According to r2SCAN meta-GGA, orthorhombic SrBeB₂C (space group Pnma) has a volume per atom of 10.9 A^3/atom.
At the r2SCAN meta-GGA level, monoclinic Lu₂CoTcO₆ (space group P2₁/m) shows a volume per atom of 11.2 A^3/atom.
According to HSEsol, tetragonal BaMgO₂ (space group I4̄2d) has a volume per atom of 15.8 A^3/atom.
According to r2SCAN meta-GGA, rhombohedral Y₃Pd₄ (space group R3̄) has a volume per atom of 20.6 A^3/atom.
At the r2SCAN meta-GGA level, MgAlPTe (space group P3m1) shows a volume per atom of 26.0 A^3/atom.
At the r2SCAN meta-GGA level, orthorhombic Y₂NiGe₆ (space group Amm2) shows a volume per atom of 19.1 A^3/atom.
At the r2SCAN+rVV10 level, tetragonal ThAsTe (space group P4/nmm) (no spin) shows a volume per atom of 27.3 A^3/atom.
According to r2SCAN meta-GGA, MgRhH (space group P4/mmm) has a volume per atom of 11.0 A^3/atom.
In the lab, Fe4O5 (Cmcm) shows a volume of 9.94 Å³/atom (diffraction). At the r2SCAN+U level, Fe4O5 (space group C2/m) shows a volume per atom of 10.8 A^3/atom.
At the r2SCAN meta-GGA level, orthorhombic Ca₅LaAu₂ (space group Pmc2₁) shows a volume per atom of 33.1 A^3/atom.
At the GGA-PBE level, orthorhombic Na₂AuAs (space group Cmcm) shows a volume per atom of 23.2 A^3/atom.
At the r2SCAN+rVV10 level, monoclinic Y(CN₂)I (space group P2₁/m) shows a volume per atom of 21.1 A^3/atom.
In the lab, La3InN (Pm-3m) shows a volume of 26.96 Å³/atom (diffraction). According to r2SCAN meta-GGA, antiperovskite La₃InN (space group Pm3̄m) has a volume per atom of 27.2 A^3/atom.
According to r2SCAN+U, orthorhombic BaLa₂Cr₂TiO₉ (space group Cmmm) has a volume per atom of 12.0 A^3/atom.
According to r2SCAN+rVV10, monoclinic Rb₂TlAuS₂ (space group C2) has a volume per atom of 32.8 A^3/atom.
At the r2SCAN+rVV10 level, monoclinic (SBr₃)(BBr₄) (space group Pc) shows a volume per atom of 30.6 A^3/atom.
Experiment gives CaIn2S4 (Fd-3m) a volume of 22.33 Å³/atom (diffraction). At the r2SCAN+rVV10 level, rhombohedral CaIn₂S₄ (space group R3̄m) shows a volume per atom of 25.5 A^3/atom.
At the GGA-PBEsol level, CaCoSi (space group P4/nmm) shows a volume per atom of 18.0 A^3/atom.
At the r2SCAN+U level, cubic CdZrF₆ (space group Fm3̄m) shows a volume per atom of 18.9 A^3/atom.
At the r2SCAN meta-GGA level, orthorhombic La₂Au₃Al₅ (space group Ibam) shows a volume per atom of 20.8 A^3/atom.
At the r2SCAN+rVV10 level, triclinic CoSi(OH)₆ (space group P1) shows a volume per atom of 6.7 A^3/atom.
According to r2SCAN meta-GGA, MnPdGa4 (space group P42/mmc) has a volume per atom of 16.3 A^3/atom.
When GdCrO3 (Pnma) is measured, the volume is 11.13 Å³/atom (diffraction). According to r2SCAN meta-GGA, orthorhombic GdCrO₃ (space group Pnma) has a volume per atom of 11.2 A^3/atom.
Measurements on Na4OI2 (I4/mmm) find a volume of 25.03 Å³/atom (diffraction). According to GGA-PBE, tetragonal Na₄OI₂ (space group I4/mmm) has a volume per atom of 25.5 A^3/atom.
According to r2SCAN+rVV10, tetragonal K₂RuBr₆ (space group I4/mmm) has a volume per atom of 29.5 A^3/atom.
According to r2SCAN meta-GGA, hexagonal GdNi₂Ir₃ (space group P6/mmm) has a volume per atom of 15.7 A^3/atom.
When TlInS2 (P63/mmc) is measured, the volume is 23.63 Å³/atom (diffraction). At the GGA-PBE level, TlInS₂-III (space group P6₃/mmc) shows a volume per atom of 24.8 A^3/atom.
At the GGA-PBE level, Nb4Ni5Ga4 (space group P-43m) shows a volume per atom of 15.2 A^3/atom.
In the lab, Ba3Nb2O8 (R-3m) shows a volume of 17.29 Å³/atom (diffraction). At the GGA-PBE level, palmierite-type Ba₃Nb₂O₈ shows a volume per atom of 17.9 A^3/atom.
According to r2SCAN meta-GGA, monoclinic Y₂Fe₂Ga₂C (space group C2/m) has a volume per atom of 16.8 A^3/atom.
At the r2SCAN meta-GGA level, trigonal Hf₅Zr₄C (space group P3̄m1) shows a volume per atom of 21.1 A^3/atom.
At the r2SCAN meta-GGA level, rhombohedral Cs₂Cu₃Si₃P₆ (space group R32) shows a volume per atom of 20.3 A^3/atom.